Simulation summary

Within r²SCAN, Co₂N [Pnnm, No. 58] is found to have a mean atomic volume of 9.2 Å^3/atom. Experimentally, Co2N (Pnnm) has a volume of 9.52 Å³/atom (diffraction).
Within HSE06, GaSiSe₃ [R-3, No. 148] is found to have a calculated smallest valence-to-conduction band separation at the same k-point of 2.01 eV and a calculated band gap with SOC of 1.58 eV.
Within r2SCAN+D4, Te₂Se [P6₃mc, No. 186] is found to have an E_form of 0.04 eV/atom.
Within HSE06, Zn₂La₂O₅ [Cc, No. 9] is found to have a calculated smallest valence-to-conduction band separation at the same k-point of 4.40 eV and a calculated band gap with SOC of 4.38 eV.
Within r²SCAN, a (101)-oriented surface of NbTiC₂ [C2/m, No. 12] is found to have a surface formation energy of 1.64 J/m^2.
Within r2SCAN+U ΔSCF, perovskite LuLaO₃ is found to have a Stokes shift of Ce(III) luminescence of 0.48 eV.
Within HSE06, ZnCu₂BaSe₃ [P4₂/mmc, No. 131] is found to have a calculated band-gap energy of 0.42 eV.
V3Cu2 [I4/mmm] was studied in r²SCAN, where its largest local moment equals 1.24 μB, its net magnetization equals 0.00 T, its modulus of the electron spin polarization P(EF) equals 0.00 % and its magnetic energy difference ΔE = E_other − EFM (lowest-energy other order) equals -35 meV per magnetic atom.
Within r2SCAN+rVV10, a (131)-oriented surface of AlGaBaS₄ [Fddd, No. 70] is found to have a surface formation energy of 0.63 J/m^2.
PtY₁₁F₃₆ [P1, No. 1] was studied in HSE06, where its calculated band-gap energy equals 3.37 eV.
Within r²SCAN, In2S3 [I41/amd] is found to have a crystal density of 4.50 g/cc, a decomposition energy ΔEd (compound minus competing phases) of -36 meV atom⁻¹ and an atomisation energy per atom of 3.50 eV/atom. Experimentally, it has a density of 4.63 g/cm³ (β, 300 K) and a cohesive energy of 3.45 eV per atom (heats of formation).
Within HSE06, Zr₂La₂O₇ [Cmc2₁, No. 36] is found to have an E_form of -3.58 eV/atom. In the lab, Zr2La2O7 (Fd-3m) shows a formation enthalpy of -4102 kJ/mol (powder, 298 K, high-temperature oxide melt drop solution calorimetry).
Within r²SCAN, Ga₃SbN₂₀O₅₆ [I-4, No. 82] is found to have an ε_elec from r2SCAN of 2.33.
A (100)-oriented surface of TiHfBa₂O₆ [Fm-3m, No. 225] was studied in r2SCAN+rVV10, where its ionisation energy equals 4.05 eV.
Within r²SCAN, SrTa2Sb2O9 [Fmm2] is found to have a net magnetization of 0.00 μB per atom.
Within r2SCAN+rVV10, a (01-12)-oriented surface of SnTlTe₂ [P-3m1, No. 164] is found to have a work function φ of 4.43 eV.
Within r²SCAN, the Liᵢ defect in AlIn₂N₃ [Cmc2₁, No. 36] is found to have a ΔV on adding one Li atom of 8.5 Å³ and a ΔM_tot of the cell on adding one Li atom of 0.00 μB.
Au₃RbGe₂ [Pmmn, No. 59] was studied in r²SCAN, where its energy cost of the most favourable interchange of two atoms of different species equals 1.14 eV.
PbSi3 [P-4m2] was studied in r2SCAN+rVV10, where its calculated band-gap energy equals 0.00 eV.
Within HSE06, CoCu₁₆La₇O₃₂ [P1, No. 1] (remark: the magnetic order is undecided) is found to have a largest local moment of 3.05 μB, a net magnetization of 0.07 T and a magnetic energy difference ΔE = E_other − EFM (lowest-energy other order) of -12 meV per magnetic atom.
A (001)-oriented surface of NbTiTe₄ [P2/m, No. 10] was studied in r2SCAN+rVV10, where its work function φ equals 4.82 eV.
Within r²SCAN, Pt2CuB [Cmcm] is found to have a bulk elastic modulus of 234 GPa.
Within r2SCAN+rVV10, a (103)-oriented surface of ScSbS₃ [Pnma, No. 62] is found to have a surface formation energy of 0.37 J/m^2.
Within r²SCAN, the (101) surface of MnFeB [Fmmm] is found to have a surface formation energy of 2.30 J/m^2.
Within r²SCAN, the (201) surface of FeB-type YCu [Pnma] is found to have a surface formation energy of 1.28 J/m^2.
Within r²SCAN, FeMnZr [Amm2, No. 38] is found to have a bulk elastic modulus of 107 GPa.
SnRhNb half-Heusler was studied in r2SCAN+rVV10, where its E_form equals -0.58 eV/atom.
Within a fit to the RPA's screening (on r2SCAN's bands), Ag₂NaSbS₄ [P3₂21, No. 154] is found to have an inverse range of the dielectric screening of 1.20 Å⁻¹.
Within r²SCAN, Hf₃₆F [P3m1, No. 156] (non-spin-polarized) is found to have an E_form of -0.09 eV/atom.
Within HSE06, CsGeTaS₅ [P-1, No. 2] is found to have a calculated band-gap energy of 1.85 eV. Experimentally, CsGeTaS5 (triclinic) has a band gap of 1.99 eV.
Within r2SCANh, Be16InGe15As32 [P-4] is found to have a mean atomic volume of 19.8 Å^3/atom.
A (0001)-oriented surface of Zn₁₅Au₂Tb₂ [R-3m, No. 166] was studied in BEEF-vdW, on RPBE's structures, where its BEEF-vdW adsorption energy of OH equals -1.21 eV, its Cl adsorption energy (BEEF-vdW) equals -1.87 eV and its difference in adsorption energies (Cl minus OH) at the BEEF-vdW level equals -0.65 eV.